formula  symmetry  theory  bulk modulus [GPa]  experimental value
Ir6ZnAl5  Immm  r²SCAN  250  -
tetragonal Mn3Ge  -  r²SCAN  122  Mn3Ge (hexagonal kagome, antiferromagnetic, P63/mmc): bulk modulus 65.9 GPa (single crystal, 300 K, resonant ultrasound spectroscopy)
BiVWO7  P-1  r2SCAN+rVV10  73  -
Ir2Pt2Cu  P-3m1  r²SCAN  281  -
Ti9C6Sb2  C2/m  r²SCAN  156  -
Os3B4  P6_3/mmc  r²SCAN  360  -
TiTaSb3S4  P1  r2SCAN+D4  34  -
Ag2BeSiSe4  I-4  r²SCAN  62  -
HfTi2Al  I4/mmm  r²SCAN  112  -
Mg3BeTe4  Pmn2_1  r²SCAN  42  -
magnesium orthovanadate  Cmce  r2SCAN+U  121  -
CsCuHfTe3  Cmcm  r2SCAN+rVV10  31  -
Mg4Sc3Sb2N9  C2/m  r2SCAN+rVV10  185  -
NiPdTe3  P6_3mc  r2SCAN+rVV10  66  -
Sr5Ir4As4Br2F4  P4/nmm  r2SCAN+rVV10  70  -
GaSiSe  R-3m  r2SCAN+rVV10  41  -
Ta2Te3S  P-3m1  r2SCAN+rVV10  40  -
barium aluminate  P6_322  r2SCAN+rVV10  97  -
BaHf15O31  P1  r²SCAN  184  -
Mg31Zn8GeO40  P4/m  r²SCAN  170  -
Lu8Si4O19(O2)  P1  r²SCAN  120  -
Ba7Bi2O12  R32  r2SCAN+rVV10  80  -
Ni2PtP  Cmcm  LDA  260  -
HfW3C4  R3m  r²SCAN  357  -